Calculated properties

## IrPdIn2 [P4/mmm]
DFT-r2SCAN results
unscreened Drude plasma energy: 6.05 eV
unscreened plasma energy (minimum over polarisation directions): 5.45 eV
energy of the lowest plasmon mode: 14.47 eV
solar absorptance of an opaque sample: 44 %
visible light transmission (VLT) through a 10 nm film: 31 %
spectral width of the hyperbolic regime: 0.00 eV

## PtTe2 (platinum ditelluride) [Pnma]
r²SCAN+rVV10 results
unscreened Drude plasma energy: 3.42 eV
unscreened plasma energy (minimum over polarisation directions): 3.13 eV
energy of the lowest plasmon mode: 18.42 eV
localized surface plasmon resonance quality factor −ε1/ε2 at 633 nm: 0.06
solar absorptance of an opaque sample: 40 %
visible light transmission (VLT) through a 10 nm film: 19 %
measured: PtTe2 (P-3m1): plasma energy 3.43 eV (in the basal plane, at 10 K, from infrared reflectivity, on a single crystal)

## Sr3LaZn4 [P4/mmm]
DFT-r2SCAN results
unscreened Drude plasma energy: 3.79 eV
unscreened plasma energy (minimum over polarisation directions): 2.63 eV
energy of the lowest plasmon mode: 9.74 eV
localized surface plasmon resonance quality factor −ε1/ε2 at 633 nm: 0.50
solar absorptance of an opaque sample: 34 %
visible light transmission (VLT) through a 10 nm film: 34 %

## Pd8Cu2Bi [C2/m]
DFT-r2SCAN results
unscreened Drude plasma energy: 3.78 eV
unscreened plasma energy (minimum over polarisation directions): 3.34 eV
localized surface plasmon resonance quality factor −ε1/ε2 at 633 nm: 0.45
solar absorptance of an opaque sample: 34 %
visible light transmission (VLT) through a 10 nm film: 24 %
spectral width of the hyperbolic regime: 0.00 eV